Calculated properties

| Crystal | Symmetry | System | Functional | Remark | Result | measured |
|---|---|---|---|---|---|---|
| CuInO3 | R3m | Cl substituting for O (site 3 of 3), 1 in 21 | SevenNet-l3i5 (machine-learned potential) | - | substitution energy 1.11 eV | - |
| Na2CdTiO4 | I-4 | (100) surface, 10.2 Å film | PBEsol | - | surface energy 0.86 J/m^2 | - |
| Hf2CN | No. 129 | (100) surface, d_slab = 9.7 Å | MS1 | - | average DOS within approximately ±0.2 eV of the Fermi level 0.377 states/eV per atom | - |
| Pd2Mg4Ca | No. 136 | (001) surface, d_slab = 6.6 Å | r²SCAN | doubtful | average DOS within approximately ±0.2 eV of the Fermi level 0.511 states/eV per atom | - |
| tetragonal WO3 | No. 130 | Er substituting for W, with 25% erbium | PBEsol | - | total magnetization of the cell 5.997 Bohr magnetons; highest spin moment of any atom 3.122 Bohr magnetons | - |
| Sr4Fe4O11 | Cmmm | Se substituting for O (site 2 of 3), 1 in 22 | HSE06 | not the ground state | total magnetization of the cell 36 Bohr magnetons; highest spin moment of any atom 4.102 Bohr magnetons | - |
| MnCs2F2Cl4 | No. 139 | (100) surface, d_slab = 13.8 Å | HSE06 | - | calculated energy gap 2.02 eV | - |
| Nb2Cu3O8 | No. 2 | - | AM05 | not the ground state | average DOS within approximately ±0.4 eV of the Fermi level 0.420 states/eV per atom; near-E_F spin polarization -12.30 %; highest spin moment of any atom 0.477 Bohr magnetons | ordered moment = 0.69 μB (triclinic, polar helicoidal magnetic phase, powder, for Cu, 1.6 K) |